Within r²SCAN+rVV10, BiInO2F2 (P2/c, No. 13) is found to have a shear modulus G of 43 GPa and a Young's modulus E of 114 GPa.

Within r²SCAN+rVV10, the (01-2) surface plane of (N2O)(SO2F2)3 (P1, No. 1) is found to have a surface energy σ of 0.10 J/m^2.

Within r²SCAN+U, CuGeO3 (R-3, No. 148) is found to have an enthalpy of formation of -1.43 eV/atom.

Within DFT-r2SCAN, HfSnO4 (P2/m) is found to have a crystallographic density D_x of 8.11 g/cm3, an E_compound − E_competing phases of 22 meV/atom and an E_coh of 6.31 eV/atom.

The (100) surface plane of CaPdGe3 (Pm-3n, No. 223) was studied in DFT-PBEsol, where its surface energy σ equals 0.77 J/m^2.

Ba3AgPb3 (C2/m, No. 12) was studied in DFT-r2SCAN, where its magnetic moment per atom equals 0.00 μ_B/atom.

The (110) surface plane of chalcopyrite CuGaS2 (I-42d, No. 122) (slab: large) was studied in the study of adsorption in HSE06 (starting from r²SCAN's structures), where its H adsorption energy (HSE06) equals 0.76 eV.

Ba2TcO5 (Pnma, No. 62) was studied in DFT-HSE06, where its calculated energy gap equals 1.45 eV.

Ca7CuMg16F48 (C2/m, No. 12) was studied in r²SCAN0, where its crystallographic density D_x equals 3.00 g/cm3 and its E_compound − E_competing phases equals 49 meV/atom.

Within DFT-r2SCAN, Ta19Nb4Pb2 (P4/mmm, No. 123) is found to have an equilibrium crystal shape (ECS) flatness of 5.38, a surface area fraction of the dominant form on the equilibrium crystal shape of 75 %, a weighted surface energy of the Wulff shape of 0.85 J/m^2, a formation energy of a 5 nm nanoparticle of 0.234 eV/atom and a particle sphericity from the Wulff construction of 0.59.

Within the Bethe-Salpeter equation (on r²SCAN's bands), Ba15Sc16Ir4O45 (C2/m) (gap: HSE06) is found to have a lowest singlet exciton binding energy from the Bethe–Salpeter equation of 1.094 eV and a singlet–triplet energy gap ΔE_ST of 336.8 meV.

Within DFT-HSE06, RbAgCuVTe4 (Ama2, No. 40) is found to have a calculated energy gap of 1.16 eV.

Within DFT-r2SCAN, CrPt5Si (P4/mmm) is found to have a mean atomic volume of 15.1 Å³ per atom.

AgFeSe2 (Pna21, No. 33) was studied in DFT-r2SCAN, where its compression modulus equals 57 GPa.

Within an estimate of Ce³⁺'s light (r²SCAN+U ΔSCF and a learned potential's force constants, scaled to measurement), Li6Ca3MgP2N8 (P1) is found to have a predicted energy of the 5d–4f luminescence of Ce³⁺ of 1.41 eV.

La2PtC (Cmcm, No. 63) was studied in DFT-r2SCAN, where its magnetic moment per atom equals 0.00 μ_B/atom.